Within HSE06, hexagonal Rb2GeF6 (#186) is found to have a theoretical band gap of 8.7 eV. orthorhombic Ge1 Zr2 (#62) was studied in r2SCAN, where its theoretical band gap equals 0.0 eV. Within HSE06, tetragonal Bi2 O1 S2 (#129) is found to have a theoretical band gap of 1.3 eV. When it is measured, the optical gap is 0.99 eV (from a Tauc plot that assumes a direct transition, at an unstated temperature, by diffuse reflectance, on a powder). Within HSE06, monoclinic C10H14F3NO3S (#4) is found to have a theoretical band gap of 4.0 eV. rhombohedral Cr1 Te8 Ti3 (#166) was studied in HSE06, where its theoretical band gap equals 0.0 eV. tetragonal La1 Ni1 Sn2 Zn1 (#129) was studied in r2SCAN, where its theoretical band gap equals 0.0 eV. orthorhombic Ga2 La1 Zn1 (#62) was studied in r2SCAN, where its theoretical band gap equals 0.0 eV. monoclinic Mn(C4H4N2)2(SeCN)2 (#12) was studied in HSE06, where its theoretical band gap equals 2.5 eV. monoclinic F6 K1 Rb2 Tl1 (#14) was studied in r2SCAN, where its theoretical band gap equals 4.5 eV. monoclinic Co2 F8 Mg1 Sr1 (#10) was studied in HSE06, where its theoretical band gap equals 5.2 eV. orthorhombic F6 K1 Ni1 Rh1 (#74) was studied in r2SCAN+U, where its theoretical band gap equals 1.9 eV. Within HSE06, Cs2Fe(SO4)2·2H2O (P-1) is found to have a theoretical band gap of 4.4 eV. orthorhombic Ca3 Co2 Ge7 (#65) was studied in r2SCAN, where its theoretical band gap equals 0.0 eV. monoclinic Cs3 Na1 Np2 Te6 (#12) was studied in r2SCAN+rVV10, where its theoretical band gap equals 0.9 eV. KMnF4·H2O (C2/c) was studied in HSE06, where its theoretical band gap equals 3.7 eV. Within HSE06, CsRb3Cu2As2 (Pm) is found to have a theoretical band gap of 1.6 eV. tetragonal Sn1 Te4 Zn2 (#111) was studied in HSE06, where its theoretical band gap equals 0.4 eV. Within HSE06, alpha-Cs3Sb2Cl9 (#164) is found to have a theoretical band gap of 2.9 eV. Measurements on Cs3Sb2Cl9 (P-3m1) find an optical gap of 2.86 eV (295 K, UV-vis absorption). Within HSE06, monoclinic F4 Sc1 Tl1 (#15) is found to have a theoretical band gap of 5.5 eV. Within HSE06, monoclinic Br8 K1 Sc1 Sn2 (#10) is found to have a theoretical band gap of 3.0 eV. cubic As7 Ga8 P1 (#216) was studied in GW (G₀W₀@r2SCAN), where its theoretical band gap equals 1.6 eV. Within HSE06, monoclinic Br8 Ga2 Sr1 U1 (#10) is found to have a theoretical band gap of 2.1 eV. tetragonal Ba1 Ca19 (#123) was studied in r2SCAN, where its theoretical band gap equals 0.0 eV. monoclinic Ba1 Cl5 Y1 (#15) was studied in HSE06, where its theoretical band gap equals 5.6 eV. Within HSE06, trigonal Br9 Cs3 Sb2 (#164) is found to have a theoretical band gap of 2.4 eV. When it is measured, the optical gap is 2.5 eV (layered vacancy-ordered perovskite, powder, UV-vis reflectance). SrGeAs2 (I-42d) was studied in HSE06, where its theoretical band gap equals 0.7 eV. Re3HS4 (C2/m) was studied in HSE06, where its theoretical band gap equals 2.0 eV. Within HSE06, tetragonal Al1 Ba2 O6 W1 (#139) is found to have a theoretical band gap of 1.3 eV. Within r2SCAN, V6MnRh (Amm2) is found to have a theoretical band gap of 0.0 eV. C7H5Br2NO2 (P-1) was studied in HSE06, where its theoretical band gap equals 3.6 eV. Sr2Au3SnGe4 (P-4m2) was studied in r2SCAN, where its theoretical band gap equals 0.0 eV. monoclinic Na3 Pu2 Se6 Tl1 (#12) was studied in r2SCAN+rVV10, where its theoretical band gap equals 0.2 eV.